| Formula | Symmetry | Case | measured | Theory | Remark | Result |
|---|---|---|---|---|---|---|
| TaNbSi2C4 | P3m1 | - | - | DFT-PBEsol | - | heat of formation 0.11 eV atom⁻¹ |
| ordered ZnSiP0.5As1.5 | C2 | biaxial ε∥ = +1%, (001) plane | - | DFT-r2SCAN | without LO-TO splitting | highest phonon wavenumber at q = 0 (without LO–TO splitting) 444 cm⁻¹ |
| Ti2PtCuIn2 | P-6m2 | - | - | DFT (LDA) | - | heat of formation -0.37 eV atom⁻¹ |
| NiCo2Pt | P4/mmm | - | - | EAM (force field) | without LO-TO splitting | highest phonon wavenumber at q = 0 (without LO–TO splitting) 282 cm⁻¹ |
| MoAu3 | Pmmn | - | - | DFT-PBEsol | - | min. optical phonon freq. at Γ (imag. as negative) 56.78 cm⁻¹ |
| Hf2InC MAX phase | - | - | - | DFT-r2SCAN | - | average volume per atom 17.6 Å3/atom |
| ordered CaS0.5Se0.5 | R-3m | -1.5% [0001] uniaxial strain | - | DD-PBE0 | - | calculated Eg 3.37 eV |
| ordered Cd0.25Zn0.5Hg0.25Se0.25Te0.75 | Cm | biaxial ε∥ = +2%, (001) plane | - | r²SCAN+D3(BJ) | - | strain energy Es 3.668 meV per atom; mean biaxial stress (tension positive) 0.972 GPa |
| Au2Al2Se3Te | C2 | - | - | DFT-PBEsol | doubtful | orientationally averaged electronic relative permittivity εr,∞ 10.00; isotropically averaged refractive index n(λ → ∞) 3.162 |
| BeHg4Te5 | I-4 | - | - | MS1 | doubtful: the gap is so narrow that the bands may be crossed or inverted | calculated Eg 0.02 eV |
| Na3TeH | Pm-3m | - | a = 4.763 Å (cubic antiperovskite, 300 K, synchrotron powder XRD) | DFT-r2SCAN | - | unit-cell edge length a 4.721 Å; crystallographic density Dx 3.119 g/cm^3; mean nearest-neighbour distance 2.556 Å |
| Sr2As2O2S3 | C2/m | - | - | DD-r²SCANH+SOC | - | calculated Eg 1.96 eV |
| LaYSe3 | Fdd2 | - | - | DFT-PBEsol | - | hole eff. mass (directional harmonic avg.) 0.630 m_e; polycrystalline shear modulus in the Voigt-Reuss-Hill approximation 20.55 GPa; E_VRH 52.44 GPa; highest Γ-point phonon frequency of the simulation cell 215.7 cm⁻¹; formation energy referenced to the Fddd phases of La2Se3 and Y2Se3 18.17 meV per atom; VRH Poisson's ratio 0.276 |
| Zr5Zn | P-62m | +1.5% shear strain between [1-100] and [11-20] | - | DFT-HSE06 | without LO-TO splitting | highest phonon wavenumber at q = 0 (without LO–TO splitting) 206 cm⁻¹ |
| NbRuCuAl | F-43m | - | - | TPSS | - | average DOS within approximately ±0.2 eV of the Fermi level 0.932 states/eV per atom; mean magnitude of the group velocity on the Fermi surface 2.557 10⁵ m/s |
| HfV2N | P4/nmm | - | - | DFT-PBEsol | - | average DOS within approximately ±0.2 eV of the Fermi level 0.833 states/eV per atom |